Simulation summary

## zircon-type lutetium vanadate
HSE06 results
computed widest band gap in the vicinity of the Fermi level: 4.479 eV
computed HOMO-LUMO energy gap ΔEHL: 4.479 eV
experiment: band gap 3.8 eV (single crystal)

## B2 PdAl, Na_Pd, substituted fraction x = 1/16
r²SCAN results
substitutional energy: 2.80 eV

## (010) Sc3AsTe2 surface (space group C2/c, monoclinic), 12.0 Å thick
HSE06 results
computed band gap Eg: 0.00 eV

## (001) Ti2Cr2C3 surface (space group C2/m, monoclinic), 9.6 Å thick
PBEsol results
density of electronic states g(E) within roughly 0.2 eV on either side of the Fermi level: 0.658 states/eV per atom
spin polarization near the Fermi level: -4.05 %

## (110) Y5IrZn4 surface (space group P4/mmm, tetragonal), 7.4 Å thick
r2SCAN+SOC results
remark: doubtful: it includes the strain energy of another functional's geometry
E_surf: 1.19 J m-2

## CoNi7 (space group P-6m2), neutral C interstitial, 24-atom cell
PBEsol results
remark: doubtful
total magnetic moment per cell: 15.66 Bohr magnetons

## Fe3PtNi4 (space group I4/mmm, tetragonal), Va_Fe^0 (next to 2 Fe, 8 Ni and 2 Pt), pure-element reservoirs, 32-atom supercell
r²SCAN results
defect formation energy: 1.69 eV

## (010) TaNb2 surface (space group Cmmm, orthorhombic), 6.9 Å thick
HSE06 results
computed band gap Eg: 0.00 eV

## chalcopyrite magnesium silicon arsenide, Cu_Mg, substituted fraction x = 1/16
r²SCAN results
a-axis length: 5.902 Å
c lattice constant: 10.66 Å
average distance from the impurity site to the 4 nearest atoms: 2.445 Å
relative change in mean atomic volume: -0.797 %

## TiTa5NiPt (space group Pmm2, orthorhombic)
LDA results
density of electronic states g(E) within roughly 0.4 eV on either side of the Fermi level: 0.749 states/eV per atom

## Zr2N2Te (space group P-3m1), Ta substituting for Zr, 1 in 12
LDA results
density of electronic states g(E) within roughly 0.4 eV on either side of the Fermi level: 0.155 states/eV per atom

## pyrite-type tin(IV) oxide, Co_Sn, substituted fraction x = 1/8
r²SCAN results
substitutional energy: 4.16 eV

## Co3Pt2Ni4, (100) film, about 11 Å thick (on the ordered crystal's own axes), with Fe for the outermost Ni
r²SCAN results
density of electronic states g(E) within roughly 0.2 eV on either side of the Fermi level: 0.773 states/eV per atom
spin polarization near the Fermi level: -66.88 %
largest local spin magnetic moment μ_spin: 3.370 Bohr magnetons

## MnPd2Sn (space group Fm-3m, cubic)
HSE06 results
net magnetization: 1.14 μ_B/atom
experiment: saturation moment per atom 1.058 μB (saturation magnetisation)

## YSc4In3N8 (space group P2/m), Lu substituting for Sc (site 2 of 2), 1 in 12
PBEsol results
computed widest band gap in the vicinity of the Fermi level: 1.038 eV
computed HOMO-LUMO energy gap ΔEHL: 1.038 eV

## Zr5Si3 (space group Fmmm, orthorhombic), Ga_Si (9-fold site), substituted fraction x = 1/12
r²SCAN results
density of electronic states g(E) within roughly 0.4 eV on either side of the Fermi level: 0.909 states/eV per atom